DFT results

| formula | space group | case | theory | remark | V/N [Å³/atom] | experimental value |
|---|---|---|---|---|---|---|
| Ta3NbO10 | Pm | at 15 GPa | DFT-PBEsol | - | 13.0 | - |
| Pb3Se2Te | I4/mmm | - | PET-OMat-S (machine-learned potential) | - | 32.0 | - |
| monoclinic Nb₂VTaS₁₀ | Cm, #8 | - | PET-OMAD-S (machine-learned potential) | - | 23.0 | - |
| orthorhombic TaTi₃Si₄ | Pmmm, #47 | - | r2SCAN+rVV10 | - | 14.7 | - |
| stishovite (SiO2) | P42/mnm | -1.2% uniaxial strain along [110] | DFT-PBE | - | 8.0 | unstrained SiO2 (P42/mnm): volume 7.79 Å³/atom (diffraction) |
| tetragonal NiTiSi₂ | P4/mmm, #123 | +0.8% strain applied along the [001] axis | DFT-PBEsol | - | 12.5 | - |
| tetragonal PtNbSiP | P4/nmm, #129 | - | MACE-MPA-0 (machine-learned potential) | - | 15.3 | - |
| V2HfSi | Fm-3m | +3% uniaxial strain along [001] | MACE-MPA-0 (machine-learned potential) | - | 15.0 | - |
| trigonal Cd₅MgO₆ | P31m, #157 | - | MACE-MPA-0 (machine-learned potential) | - | 16.1 | - |
| rhombohedral AlBiO₃ | R32, #155 | - | DFT-PBE | - | 12.5 | - |
| trigonal In₄Te₂SeS | P3m1, #156 | -2% equibiaxial strain in (0001) | DFT (LDA) | - | 29.8 | - |
| hexagonal SiGe | P6₃/mmc, #194 | - | DFT-PBE | - | 18.4 | - |
| titanium dioxide-II | - | +2.4% equibiaxial strain in (010) | Buckingham (force field) | - | 10.3 | unstrained TiO2 (P42/mnm): volume 10.40 Å³/atom (diffraction) |
| C14 Laves phase TiFe2 | P63/mmc | -1.5% biaxial strain in the (0001) plane | DFT-PBEsol | - | 11.8 | unstrained TiFe2 (P63/mmc): volume 13.00 Å³/atom (diffraction) |
| orthorhombic GaInAsSb | Pmm2, #25 | +3% equibiaxial strain in (001) | PBEsol+D3(BJ) | - | 28.8 | - |
| orthorhombic TaBiSr₂O₆ | Amm2, #38 | at 3 GPa | PET-MAD-S 1.6 (machine-learned potential) | - | 15.7 | - |
| cubic cesium bismuthide | Fm3̄m, #225 | at 2 GPa | DFT-PBEsol | - | 42.3 | - |
| calcite-type iron borate | R3̄c, #167 | +0.8% strain applied along the [0001] axis | MACE-MPA-0 (machine-learned potential) | not the ground state | 9.4 | unstrained FeBO3 (R-3c): volume 8.95 Å³/atom (diffraction) |
| trigonal NbTi₅N₆ | P3̄m1, #164 | - | DFT-PBE | - | 9.8 | - |
| orthorhombic indium niobate | Cmmm, #65 | - | SevenNet-l3i5 (machine-learned potential) | - | 12.9 | InNbO4 (P2/c): volume 11.96 Å³/atom (diffraction) |
| hexagonal ZrNbN₂ | P6̄m2, #187 | - | PW91 | - | 11.5 | - |
| orthorhombic ZrHfSi₂O₈ | C222, #21 | - | SevenNet-l3i5 (machine-learned potential) | - | 11.7 | - |
| rhombohedral BiAuSeTe | R3m, #160 | - | DFT-PBEsol | - | 31.3 | - |
| trigonal Al₂W₃Ti₃C₄ | P3̄m1, #164 | - | PET-MAD-S 1.6 (machine-learned potential) | - | 12.4 | - |